When the (11-20) surface of Pb2SSe (R-3m) (10.8 Å film) is calculated with PBE0@PBE, the computed band gap is 1.24 eV. In experiments on bulk PbS0.5Se0.5 (alloy, Fm-3m), the band gap is 0.33 eV (300 K).